DFT results

At the PBEsol+SOC level, fcc iridium shows a mean atomic volume of 14 Å3/atom. As measured, it has a volume of 14.15 Å³/atom (diffraction).